DFT-HSE06 gives the (001) surface plane of TiV$_{2}$Si$_{6}$ (C222) (12.8 Å thick film) a work function of 4.25 eV.
DFT (LDA) predicts that a 2D sheet of HfTaSe$_{2}$Te$_{2}$ (P2/m) (thickness 1 layer) has a work function of 4.84 eV.
BEEF-vdW predicts that the (11-20) surface of HfTiN2 (R-3m) (9.3 Å film) has a work function of 3.33 eV.
DFT-r2SCAN predicts that the (10-10) surface of Zr2VCo3 (P63/mmc) (4.3 Å film) (remark: doubtful) has a work function of 3.36 eV.
BEEF-vdW predicts that the (110) surface of Zr2Ta2Rh (I4/mmm) (4.7 Å film) has a work function of 4.26 eV.
MS0 gives the (100) surface of Au8Sb (I4/mmm) (8.9 Å film) a work function of 5.00 eV.
r2SCAN+SOC predicts that the (100) surface of MgLaGa2Al (I-4m2) (6.5 Å film) has a work function of 4.09 eV.
r2SCAN+D3(BJ) gives a 2D sheet of VSnS$_{4}$ (C2/m) (number of layers: 2) a work function of 6.31 eV.
DFT-PBEsol gives the (110) surface plane of TiRu$_{5}$Si$_{4}$ (P4/mmm) (4.2 Å thick film) a work function of 4.75 eV.
r2SCAN+SOC gives the (100) surface plane of PdAu$_{4}$Ag$_{3}$ (I4/mmm) (8.1 Å thick film) a work function of 4.74 eV.
DFT (LDA) gives the (11$\bar{2}$0) surface plane of Ni$_{2}$CuIn$_{2}$ (P3m1) (6.3 Å thick film) a work function of 4.74 eV.
DFT-HSE06 gives the (110) surface plane of Mg$_{2}$Sc$_{3}$Ni$_{2}$ (Cmmm) (7.2 Å thick film) a work function of 3.60 eV.
DFT-PBEsol gives the (001) surface plane of Pd$_{6}$CuAl$_{2}$ (Fmmm) (12.1 Å thick film) a work function of 4.84 eV.
In the lab, GeS (Pnma) shows a work function of 5.32 eV (photoemission). rVV10 predicts that a 2D sheet of GeS (P3m1) (number of layers: 5) (remark: doubtful) has a work function of 6.02 eV.
rVV10 gives the (100) surface of U2Ir2Sn (P4/mbm) (3.8 Å film) (remark: doubtful) a work function of 3.26 eV.
DFT-r2SCAN predicts that the (11$\bar{2}$0) surface plane of Ba$_{6}$IrPt (R$\bar{3}$) (7.6 Å thick film) has a work function of 2.18 eV.
DFT (LDA) predicts that the (100) surface plane of Ni$_{3}$Cu$_{2}$Ga (Cmmm) (3.7 Å thick film) has a work function of 5.00 eV.
DFT-PBEsol predicts that the (11$\bar{2}$0) surface plane of ScZrP$_{2}$ (R$\bar{3}$m) (3.7 Å thick film) has a work function of 3.75 eV.
vdW-DF-C09 predicts that the (110) surface plane of Ta$_{2}$MoCo (P4/mmm) (6.7 Å thick film) has a work function of 4.34 eV.
DFT-r2SCAN gives a (110) film of PtNiAl2 (about 8 Å thick, with Fe for the outermost Al) a work function of 4.68 eV.
DFT (LDA) gives the (100) surface of Mg3Zn2 (Immm) (6.6 Å film) a work function of 4.10 eV.
DFT-r2SCAN gives the (101) surface plane of MnAu$_{4}$Ag (P4/mmm) (12.5 Å thick film) (remark: not the ground state) a work function of 4.72 eV.
DFT-PBEsol gives the (110) surface plane of ScAuZnIn (F$\bar{4}$3m) (11.7 Å thick film) a work function of 4.32 eV.
HSEsol+SOC gives the (101) surface plane of PtIn$_{2}$ (I4/mcm) (10.6 Å thick film) a work function of 4.42 eV.
optB88-vdW gives the (11$\bar{2}$0) surface plane of VW$_{2}$CN$_{2}$ (P$\bar{6}$m2) (5.7 Å thick film) a work function of 4.42 eV.
r2SCAN+rVV10 predicts that the (010) surface of RhPtGe2 (Pmn21) (11.1 Å film) has a work function of 4.86 eV.
BEEF-vdW gives the (100) surface plane of LaCuIrGe$_{2}$ (I$\bar{4}$m2) (8.3 Å thick film) a work function of 3.83 eV.
r2SCAN+D3(BJ) gives the (11-20) surface of Mg3TiRh4 (R-3m) (6.5 Å film) a work function of 4.34 eV.
optB88-vdW predicts that a slab cut parallel to the (0001) plane of Ir$_{2}$In$_{3}$ (~11 Å thick, outermost In replaced by Cd) has a work function of 4.15 eV.
DFT-r2SCAN gives a slab cut parallel to the (100) plane of Au$_{2}$Ag$_{3}$ (thickness: approx. 10 Å) a work function of 4.72 eV.
HSEsol gives the (10-10) surface of La3Pd6Zn2Al (P-3m1) (14.7 Å film) a work function of 3.92 eV.
DFT-HSE06 gives the (0001) surface plane of Ba$_{3}$MnN$_{3}$ (P6$_{3}$/m) (13.6 Å thick film) a work function of 2.33 eV.